Computed values

Cu1 La1 S2 (space group Pmma, no. 51) was studied in MS0, where its cell volume per atom equals 24.8 Å^3/atom. Measurements on Cu1 La1 S2 (P21/c) find a volume of 20.70 Å³/atom (diffraction).
Within PET-OMat-S (machine-learned potential), Cu2GeSeTe2 (space group Cmc21) (remark: without LO-TO splitting) is found to have a maximum zone-center phonon frequency (no LO-TO splitting) of 212 1/cm.
Within HLE17, Al4 S4 Se1 Te1 (space group Cm, no. 8) is found to have a CBM effective mass of 1.12 mₑ.
Within r2SCAN meta-GGA, Ir10 Ta1 V1 (space group C2/m, no. 12) is found to have a cell volume per atom of 14.3 Å^3/atom.